Computed values

## Sc₂TaCo in Imm2, #44, biaxially strained by +2% in the (010) plane
r²SCAN results
density of states within about 0.2 eV of the Fermi level: 0.718 states/eV per atom
mean Fermi velocity: 3.084 10⁵ m/s
energy relative to the unstrained cell: 10.20 meV/atom
mean in-plane stress, positive in tension: 4.358 GPa

## La₄RhAg₃ in Pmm2, #25
r2SCAN+D3(BJ) results
density of states within about 0.2 eV of the Fermi level: 0.815 states/eV per atom

## NbRe₂S₂Se₄ in P3m1, #156
BEEF-vdW results
density of states within about 0.2 eV of the Fermi level: 0.906 states/eV per atom

## Nb₄W₂RhCu in R3̄m, #166
r²SCAN results
density of states within about 0.2 eV of the Fermi level: 0.808 states/eV per atom
shear modulus (Hill average): 72.13 GPa
Young's modulus (Hill average): 195.1 GPa
elastic constant C11: 324.5 GPa
elastic constant C12: 172.9 GPa
elastic constant C13: 160.1 GPa

## Pd₂NiSi₄ in R3̄m, #166
r2SCAN+rVV10 results
density of states within about 0.2 eV of the Fermi level: 0.320 states/eV per atom

## Hg₃Ag in Pmm2, #25
WC results
remark: doubtful: it relaxed to a cell whose proportions differ from the given one's by over 8%
density of states within about 0.2 eV of the Fermi level: 0.239 states/eV per atom
mean Fermi velocity: 12.40 10⁵ m/s

## Sc₄PSe₃ in I4/mmm, #139
GGA-PBEsol results
density of states within about 0.2 eV of the Fermi level: 0.429 states/eV per atom
shear modulus (Hill average): 52.61 GPa
Young's modulus (Hill average): 132.7 GPa
elastic constant C11: 227.8 GPa
elastic constant C12: 31.30 GPa
elastic constant C13: 31.61 GPa

## Re₂GaC in P6̄m2, #187
r²SCAN results
density of states within about 0.2 eV of the Fermi level: 0.665 states/eV per atom
mean Fermi velocity: 4.373 10⁵ m/s
energy relative to the P63/mmc structure: -166.1 meV/atom

## WCrNi in Imma, #74, biaxially strained by +1% in the (010) plane
optPBE-vdW results
density of states within about 0.2 eV of the Fermi level: 1.195 states/eV per atom
energy relative to the unstrained cell: 2.933 meV/atom
mean in-plane stress, positive in tension: 3.680 GPa

## NiS₂ in P6₃mc, #186, -1.2% uniaxial deformation along [112̄0]
optB86b-vdW results
density of states within about 0.2 eV of the Fermi level: 0.360 states/eV per atom

## Sr₂CoWO₆ in Fm3̄m, #225
r²SCAN results
density of states within about 0.2 eV of the Fermi level: 0.454 states/eV per atom
spin polarisation near the Fermi level: -100 %
largest spin moment on one atom: 2.706 μB
experiment: Sr2CoWO6 (P21/c): ordered moment 2.35 μB (powder, for Co, 4 K, neutron diffraction)

## NiAuSn in F4̄3m, #216
r²SCAN results
density of states within about 0.2 eV of the Fermi level: 0.663 states/eV per atom
mean Fermi velocity: 6.742 10⁵ m/s

## Ru₂N in I4₁/amd, #141
r²SCAN results
density of states within about 0.2 eV of the Fermi level: 1.184 states/eV per atom

## Pd3CuO in Pm-3m
r²SCAN results
density of states within about 0.2 eV of the Fermi level: 0.546 states/eV per atom

## LuCo in R3̄m, #166
r²SCAN results
density of states within about 0.2 eV of the Fermi level: 0.909 states/eV per atom
mean Fermi velocity: 3.846 10⁵ m/s
spin polarisation near the Fermi level: -40.15 %
largest spin moment on one atom: 1.430 μB
energy relative to the Cmcm structure: 385.1 meV/atom

## YbMnIn₅ in P4/mmm, #123
GGA-PBEsol results
remark: doubtful: two programs disagree under PBEsol
density of states within about 0.2 eV of the Fermi level: 0.481 states/eV per atom

## Sr₂RuAlO₆ in Fm3̄m, #225, biaxially strained by +1% in the (001) plane
DFT-LDA results
remark: not the ground state
density of states within about 0.2 eV of the Fermi level: 0.534 states/eV per atom
spin polarisation near the Fermi level: -3.23 %
largest spin moment on one atom: 0.903 μB

## CoNi₂Ge in P4/mmm, #123, using the CoNi₂Sn cell parameters
r²SCAN results
density of states within about 0.2 eV of the Fermi level: 0.715 states/eV per atom
mean Fermi velocity: 3.372 10⁵ m/s
spin polarisation near the Fermi level: -25.05 %
largest spin moment on one atom: 1.895 μB

## AgCu₂Br₄ in P4̄2m, #111, under 1 GPa pressure
PBEsol+D3(BJ) results
density of states within about 0.2 eV of the Fermi level: 0.933 states/eV per atom

## ScGe₂ in Cmcm, #63, applied [100]–[001] shear of +1.12%
DFT-LDA results
density of states within about 0.2 eV of the Fermi level: 0.371 states/eV per atom
energy relative to the unstrained cell: 0.692 meV/atom
shear stress: 1.132 GPa

## VGa₂ in P6₂22, #180
GGA-PBEsol results
density of states within about 0.2 eV of the Fermi level: 0.864 states/eV per atom

## TiNb4 in I4/m, on the lattice of TiMo4
optPBE-vdW results
density of states within about 0.2 eV of the Fermi level: 1.453 states/eV per atom

## CoPtGeSi in Pmc2₁, #26, applied [001]–[100] shear of +1.8%
r²SCAN results
density of states within about 0.2 eV of the Fermi level: 0.199 states/eV per atom
energy relative to the unstrained cell: 1.487 meV/atom
shear stress: 1.925 GPa

## Ca3YPt4 in I4/mmm, +1.5% uniaxial strain along [001], other dimensions held
AM05 results
density of states within about 0.2 eV of the Fermi level: 0.312 states/eV per atom

## Ta₂WSiC₄ in P3m1, #156
GGA-PBEsol results
density of states within about 0.2 eV of the Fermi level: 0.489 states/eV per atom

## V₃WCN₂ in Imm2, #44, biaxially strained by +1.2% in the (010) plane
r²SCAN results
density of states within about 0.2 eV of the Fermi level: 0.578 states/eV per atom
energy relative to the unstrained cell: 6.352 meV/atom
mean in-plane stress, positive in tension: 8.420 GPa

## La₂CuIrAs₂O₂ in P4̄m2, #115, biaxially strained by -1.5% in the (001) plane
GGA-PBEsol results
density of states within about 0.2 eV of the Fermi level: 0.441 states/eV per atom
energy relative to the unstrained cell: 3.643 meV/atom
mean in-plane stress, positive in tension: -2.110 GPa

## IrRuZnGa in F4̄3m, #216
MS2 results
density of states within about 0.2 eV of the Fermi level: 0.895 states/eV per atom
mean Fermi velocity: 4.538 10⁵ m/s

## NaCrF₆ in Fm3̄m, #225
MS-PBEl results
remark: doubtful: the average over energy may be far from the value at the Fermi level itself, and can even change the other way
density of states within about 0.2 eV of the Fermi level: 0.959 states/eV per atom

## Rh₅Al₃ in Cmmm, #65, (001)-plane biaxial strain: +1%, cell clamped out of plane
AM05 results
density of states within about 0.2 eV of the Fermi level: 0.696 states/eV per atom

## UPt in Cmcm, #63, biaxially strained by +2.4% in the (001) plane
TM results
density of states within about 0.2 eV of the Fermi level: 1.946 states/eV per atom
mean Fermi velocity: 1.650 10⁵ m/s
spin polarisation near the Fermi level: 39.97 %

## Ta5Cr4 in I4/mmm, on the lattice of Ta5W4
r²SCAN results
density of states within about 0.2 eV of the Fermi level: 0.996 states/eV per atom